LuRbPI (R3m, no. 160), P = 4 GPa by PBEsol -> volume 29 Å³ per atom
TiKPCl (R3m, no. 160) by MACE-MPA-0 (machine-learned potential) -> volume 23 Å³ per atom
Sn₂LaKO₆ (P4/mmm, no. 123) by PBEsol+U -> volume 13 Å³ per atom
Sn₂Ag₅Zr (Pmm2, no. 25), +2% (100) biaxial strain by PBEsol -> volume 19 Å³ per atom
Ca2LiGe (F-43m) by r2SCAN -> volume 24 Å³ per atom
Ga3Al2Sb5 (R3m) by r2SCAN -> volume 29 Å³ per atom
FeNi (C2/m, no. 12), -1.5% (100) biaxial strain by PET-OMat-S (machine-learned potential) -> volume 11 Å³ per atom [observed: unstrained FeNi (P4/mmm): volume 11.49 Å³/atom (diffraction)]
PbSiGe₂ (P3m1, no. 156) by MACE-MPA-0 (machine-learned potential) -> volume 27 Å³ per atom
SiC (P3m1, no. 156), P = 2 GPa by GFN1-xTB (tight binding) (remark: doubtful: it relaxed to a cell whose proportions differ from the given one's by over 8%) -> volume 12 Å³ per atom [observed: SiC (R3m) at ambient pressure: volume 10.36 Å³/atom (diffraction)]
Zn₃In (Pmm2, no. 25) by PBE -> volume 19 Å³ per atom
ordered In₀.₂₅Al₀.₇₅P₀.₅As₀.₅ (R3m, no. 160), -1.5% (0001) biaxial strain by GFN1-xTB (tight binding) -> volume 22 Å³ per atom
SnHf₂O₆ (P-3m1, no. 164) by MACE-MPA-0 (machine-learned potential) -> volume 11 Å³ per atom
CoPtIr₂Si₄ (Pm, no. 6) by vdW-DF-C09 -> volume 14 Å³ per atom
C15 ScAl2 (Fd-3m), +1.5% uniaxial strain along [111] by PBEsol -> volume 18 Å³ per atom
MoNa₂O₄ (Cmcm, no. 63) by r2SCAN -> volume 15 Å³ per atom [observed: MoNa2O4 (Fd-3m): volume 13.50 Å³/atom (298 K, diffraction)]
GaSb (Pmmn, no. 59) by LDA (remark: doubtful: the cells may differ in a second way, such as a distortion that only some of them made, so their differences needn't come from the stated change) -> volume 23 Å³ per atom
ordered W₀.₂₅Mo₀.₇₅O₃ (Pm, no. 6), -1.5% (001) biaxial strain by rev-vdW-DF2 -> volume 13 Å³ per atom
ordered NaCl₀.₈Br₀.₂ (R-3m, no. 166), -1.2% (0001) biaxial strain by LDA -> volume 21 Å³ per atom
ordered AlP₀.₃₇₅As₀.₂₅Sb₀.₃₇₅ (P3m1, no. 156) by PBE -> volume 25 Å³ per atom
Mn3Ga (P21/m), +0.5% biaxial strain in the (010) plane by SevenNet-l3i5 (machine-learned potential) (remark: doubtful) -> volume 12 Å³ per atom
BiO2 (P42/mnm), +3.6% uniaxial strain along [001] by r2SCAN -> volume 16 Å³ per atom [observed: unstrained BiO2 (P21/m): volume 23.80 Å³/atom (298 K, diffraction)]
BiSbTe3 (R3m) by CHGNet 0.3.0+D3(BJ) (machine-learned potential) -> volume 32 Å³ per atom
InGa₂C₂ (I4/mmm, no. 139) by MACE-MPA-0 (machine-learned potential) -> volume 14 Å³ per atom
ordered In₀.₅Al₀.₅Sb (F-43m, no. 216) by PBEsol -> volume 32 Å³ per atom
ZrSi₂C₃ (P6₃mc, no. 186) by PBE -> volume 12 Å³ per atom
IrTi₇Si₈ (Pm, no. 6), -1% (001) biaxial strain by MACE-MPA-0 (machine-learned potential) -> volume 14 Å³ per atom
ordered Sb₂S₁.₅Te₁.₅ (C2/m, no. 12) by r²SCAN+D4 -> volume 30 Å³ per atom
NbYO₄ (P-4m2, no. 115) by r²SCAN+D3(BJ)-ATM -> volume 11 Å³ per atom [observed: NbYO4 (C2/c): volume 12.36 Å³/atom (diffraction)]
Sn2SSe (R-3m) by LDA -> volume 24 Å³ per atom
GaYInScN₄ (P2/m, no. 10), uniaxially strained by -1.6% along [100] by PBEsol -> volume 12 Å³ per atom
Rh₉Gd₂B₆ (P6/mmm, no. 191) by PBE+U -> volume 14 Å³ per atom
ordered InGa₀.₅Al₀.₅O₃ (P-6m2, no. 187) by PBE -> volume 12 Å³ per atom